First-principles data

Sc3InO (Pm-3m) was studied in r²SCAN+rVV10, where its bulk elastic modulus equals 109 GPa.

Ti4BeN2 (Cmcm) was studied in DFT-r2SCAN, where its bulk elastic modulus equals 196 GPa.

Experiment gives Cu3V2O8 (P-1) a bulk modulus of 52 GPa (high-pressure synchrotron X-ray diffraction). Within r²SCAN+U, alpha-Cu3V2O8 (P-1) is found to have a bulk elastic modulus of 78 GPa.

K3Ta12O31 (Pm) was studied in DFT-r2SCAN, where its bulk elastic modulus equals 188 GPa.

potassium triniobate (Cmcm) was studied in DFT-r2SCAN, where its bulk elastic modulus equals 68 GPa.

MnGaGeO5 (Pnnm) was studied in r²SCAN+U, where its bulk elastic modulus equals 121 GPa.

Within DFT-r2SCAN, Sc3Sn7 (Cmmm) is found to have a bulk elastic modulus of 68 GPa.

Within r²SCAN+U+rVV10, La3FeO6 (Cmc21) is found to have a bulk elastic modulus of 128 GPa.